Simulation summary

Calculations on tetragonal CdHgSe$_2$ (space group P$\bar{4}$m2, #115) (+1% biaxial strain in the (001) plane) with DFT-PBE yield an elastic strain energy of 0.612 meV per atom and an average in-plane stress (tensile positive) of 0.343 GPa. With DFT (LDA), we obtain for hexagonal WS$_2$ (space group P6$_3$/mmc, #194) (-2% biaxial strain in the (0001) plane) an average volume per atom of 16.6 Å^3/atom. In the lab, unstrained WS2 (P63/mmc) shows a volume of 17.68 Å³/atom (diffraction). With PET-OMat-S (machine-learned potential), we obtain for TaSi3C4 (space group P3m1) (-0.8% uniaxial strain along [11-20]) an elastic strain energy of 0.852 meV per atom and a longitudinal stress in uniaxial tension (+) or compression (−) of -3.079 GPa. With DFT-r2SCAN, we obtain for rhombohedral In$_4$AlAsSb$_4$ (space group R$\bar{3}$m, #166) a ΔE$_f$ of -0.05 eV per atom. With DFT-PBE, we obtain for cubic In$_3$Te$_4$ (space group Fd$\bar{3}$m, #227) a ΔE$_f$ of -0.24 eV per atom. With DFT-PBE, we obtain for rhombohedral CaZnAsI (space group R3m, #160) an effective mass of electrons of 0.11 mₑ. Calculations on a nanosheet of BiSbSe$_3$ with DFT-HSE06 yield an ionization potential (IP) of 6.02 eV. With SevenNet-0+D3(BJ) (machine-learned potential), we obtain for Na2Si2O5 (space group Ccc2) an average volume per atom of 13.8 Å^3/atom. Experiment gives Na2Si2O5 (P21/c) a volume of 13.09 Å³/atom (diffraction). Calculations on orthorhombic NaMnF$_4$ (space group Cmmm, #65) with PW91 (remark: doubtful: it includes the strain energy of another functional's geometry) yield a ΔE$_f$ of -2.69 eV per atom. Calculations on SnGeSTe (space group R3m) (+3.38% shear strain between [1-100] and [0001]) with SCAN yield an effective mass of electrons of 0.16 mₑ. With non-SCC DFTB+LJ (tight binding), we obtain for cubic SiC$_7$ (space group P$\bar{4}$3m, #215) (+1% biaxial strain in the (001) plane) a theoretical bandgap energy of 5.69 eV. Calculations on orthorhombic BAl$_3$N$_4$ (space group Pmm2, #25) with PET-MAD-S 1.6 (machine-learned potential) (remark: without LO-TO splitting) yield a highest-frequency Γ mode without LO–TO splitting of 924 cm-1.